Computed values

Crystal; Space group; Case; measured; Functional; Remark; Result
YNi4B; P6/mmm; -; -; r2SCAN; -; "lattice parameter a 4.944 Å; c 6.886 Å"
wurtzite GaN with Mg on 25% of the cation sites and Nb on 12.5% of the cation sites; -; stress-free, one quasi-random Ga30Mg12Nb6N48 cell; -; r2SCAN; not checked against measurements; "lattice parameter a 3.267 Å; lattice parameter c 5.229 Å"
calcium and titanium co-doped GaN, hexagonal BN-like polymorph with planarity enforced, 25% and 25% of cation sites respectively; -; stress-free, Ga₂₄Ca₁₂Ti₁₂N₄₈ SQS supercell, one configuration; -; r²SCAN+rVV10; not checked against measurements; "lattice parameter a 3.531 Å; lattice parameter c 4.579 Å"
gadolinium-doped ZrO₂ in the polar Pca2_1 phase, Gd on 6.25% of cation sites with compensating V_O on 1.56% of O sites; -; (001) film, biaxial strain ε = +2%, one quasi-random cation arrangement in a Zr₃₀Gd₂O₆₃ cell; -; r²SCAN+rVV10; not checked against measurements; "lattice parameter a 5.382 Å; b-axis lattice parameter 5.190 Å; lattice parameter c 5.063 Å"
LuPt2Si2; I4/mmm; -; a = 4.095, c = 9.939 Å (diffraction); r2SCAN; -; "lattice parameter a 4.141 Å; c 9.752 Å"
zinc blende GaN with Si on 18.8% of the cation sites and compensating vacancies on 6.25% of the cation sites; -; stress-free, one quasi-random Ga36Si9N48 cell; -; LDA; not checked against measurements; lattice parameter a 4.391 Å
AlN:In (16.7 cat%), layered hexagonal structure with the layers fixed flat; -; in-plane cell vectors of the wurtzite phase's (0001) plane scaled by +2% biaxial strain, one special quasi-random Al₄₀In₈N₄₈ cell; -; r2SCAN; not checked against measurements; "lattice parameter a 3.240 Å; lattice parameter c 4.538 Å"
Pca2₁ ZrO₂ with Si on 6.25% and Ce on 6.25% of the cation sites; -; stress-free, Zr₂₈Si₂Ce₂O₆₄ SQS supercell, one configuration; -; PBEsol; not checked against measurements; "lattice parameter a 5.271 Å; b-axis lattice parameter 5.055 Å; lattice parameter c 5.071 Å"
Ga₀.₇₅Sc₀.₂₅N in the NaCl (B1) structure containing 2.08% lanthanum on the metal sites; -; stress-free, Ga₃₅Sc₁₂LaN₄₈ SQS supercell, one configuration; -; PBEsol; not checked against measurements; lattice parameter a 4.324 Å
polar orthorhombic (Pca21) Hf0.5Zr0.5O2 with N on 1.56% of the anion sites and F on 1.56% of the anion sites; -; stress-free, Hf₁₆Zr₁₆O₆₂NF SQS supercell, one configuration; -; PBEsol; not checked against measurements; "lattice parameter a 5.243 Å; b-axis lattice parameter 5.038 Å; lattice parameter c 5.064 Å"
rutile-structured TiO₂ with 1 magnesium substituted for titanium and 1 missing oxygen atom per 8 formula units; -; (110) film with in-plane lattice fixed to RuO₂, most favorable arrangement found, P1 symmetry, a ≤ b in the ideal rutile frame; -; PBEsol; "not checked against measurements; for one orientation of the dopants"; "lattice parameter a 4.510 Å; unit cell parameter b 4.515 Å; c 3.094 Å; volume per f.u. 31.46 Å³; maximum lattice angle deviation from 90° 2.7 degrees"
magnesium-doped wurtzite BeO (8.33% of cation sites); -; stress-free, Be₄₄Mg₄O₄₈ SQS supercell, one configuration; -; HSE06; not checked against measurements; "lattice parameter a 2.739 Å; lattice parameter c 4.407 Å"
zinc blende AlN with Ga on 83.3% of the cation sites; -; stress-free, one quasi-random Ga40Al8N48 cell; -; PBEsol; -; lattice parameter a 4.478 Å
Ta₃Ni₂Si; Fd3̄m; -; -; r2SCAN; -; lattice parameter a 11.114 Å
yttrium-doped HfO₂ in the polar Pca2_1 phase, Y on 6.25% of cation sites with compensating V_O on 1.56% of O sites; -; (111) film, biaxial strain ε = 0%, one quasi-random cation arrangement in a Hf₃₀Y₂O₆₃ cell; -; r2SCAN; not checked against measurements; "lattice parameter a 5.256 Å; b-axis lattice parameter 5.048 Å; lattice parameter c 5.095 Å"
zinc-blende-type GaN alloyed with Zn and Ti at cation fractions of 8.33% and 8.33%, respectively; -; stress-free, Ga₄₀Zn₄Ti₄N₄₈ SQS supercell, one configuration; -; LDA; not checked against measurements; lattice parameter a 4.469 Å
wurtzite Al0.75Sc0.25N with B on 2.08% of the cation sites; -; stress-free, one quasi-random Al35Sc12BN48 cell; -; r2SCAN; not checked against measurements; "lattice parameter a 3.214 Å; lattice parameter c 4.988 Å"
wurtzite GaN alloyed with Sr and Ge at 25% and 25% of the cation sites, respectively; -; stress-free, Ga₂₄Sr₁₂Ge₁₂N₄₈ SQS supercell, one configuration; -; r²SCAN+rVV10; not checked against measurements; "lattice parameter a 3.386 Å; lattice parameter c 5.351 Å"
wurtzite Al0.67Sc0.33N with Ca on 2.08% of the cation sites and Ti on 2.08% of the cation sites; -; stress-free, one quasi-random Al30Sc16TiCaN48 cell; -; HSE06; not checked against measurements; "lattice parameter a 3.284 Å; lattice parameter c 4.994 Å"
gadolinium-doped wurtzite Al₀.₆₇Sc₀.₃₃N (4.17% of cation sites); -; stress-free, Al₃₀Sc₁₆Gd₂N₄₈ SQS supercell, one configuration; -; LDA; not checked against measurements; "lattice parameter a 3.280 Å; lattice parameter c 4.926 Å"
polar orthorhombic (Pca21) ZrO2 with Ce on 6.25% of the cation sites; -; (001) film at +1% biaxial strain, one quasi-random Zr30Ce2O64 cell; -; r²SCAN+rVV10; not checked against measurements; "lattice parameter a 5.341 Å; b-axis lattice parameter 5.139 Å; lattice parameter c 5.079 Å"
scandium-doped wurtzite GaN (8.33% of cation sites); -; (0001) film, biaxial strain ε = -3%, one quasi-random cation arrangement in a Ga₄₄Sc₄N₄₈ cell; -; LDA; not checked against measurements; "lattice parameter a 3.085 Å; lattice parameter c 5.248 Å"
wurtzite-type AlN with Sc substituting 50% of the cations in c-axis-oriented columns; -; relaxed lattice, Al₂₄Sc₂₄N₄₈ simulation cell; -; LDA; -; "lattice parameter a 3.409 Å; lattice parameter c 4.534 Å"
lutetium-doped wurtzite GaN (25% of cation sites); -; stress-free, Ga₃₆Lu₁₂N₄₈ SQS supercell, one configuration; -; PBEsol; not checked against measurements; "lattice parameter a 3.314 Å; lattice parameter c 5.249 Å"
boron-doped wurtzite AlN (4.17% of cation sites); -; (0001) film, biaxial strain ε = -2%, one quasi-random cation arrangement in an Al₄₆B₂N₄₈ cell; -; PBEsol; not checked against measurements; "lattice parameter a 3.029 Å; lattice parameter c 5.006 Å"
gadolinium-doped Hf₀.₅Zr₀.₅O₂ in the polar Pca2_1 phase, Gd on 12.5% of cation sites with compensating V_O on 3.12% of O sites; -; (001) film, biaxial strain ε = +2%, one quasi-random cation arrangement in a Hf₁₄Zr₁₄Gd₄O₆₂ cell; -; LDA; not checked against measurements; "lattice parameter a 5.310 Å; b-axis lattice parameter 5.144 Å; lattice parameter c 5.020 Å"
wurtzite GaN with Lu on 16.7% of the cation sites; -; (0001) film at -3% biaxial strain, one quasi-random Ga40Lu8N48 cell; -; LDA; not checked against measurements; "lattice parameter a 3.141 Å; lattice parameter c 5.313 Å"
cation-deficient wurtzite GaN with 6.25% of cation sites vacant to compensate Zr on 18.8% of cation sites; -; stress-free, Ga₃₆Zr₉N₄₈ SQS supercell, one configuration; -; LDA; not checked against measurements; "lattice parameter a 3.245 Å; lattice parameter c 5.137 Å"
Pca2₁ Hf₀.₅Zr₀.₅O₂ with 18.8% Sn on the cation sites; -; stress-free, Hf₁₃Zr₁₃Sn₆O₆₄ SQS supercell, one configuration; -; HSE06; not checked against measurements; "lattice parameter a 5.346 Å; b-axis lattice parameter 5.026 Å; lattice parameter c 5.093 Å"
tetragonal molybdenum monoboride; -; -; a = 3.11 Å (MoB type); r2SCAN; -; "lattice parameter a 3.116 Å; c 16.959 Å"
polar orthorhombic (Pca21) HfO2 with Sc on 6.25% of the cation sites and compensating vacancies on 1.56% of the O sites; -; (001) film at +3% biaxial strain, one quasi-random Hf30Sc2O63 cell; -; r2SCAN; not checked against measurements; "lattice parameter a 5.397 Å; b-axis lattice parameter 5.181 Å; lattice parameter c 4.998 Å"
rock salt AlN with B on 4.17% of the cation sites; -; stress-free, one quasi-random Al46B2N48 cell; -; r2SCAN; not checked against measurements; lattice parameter a 4.043 Å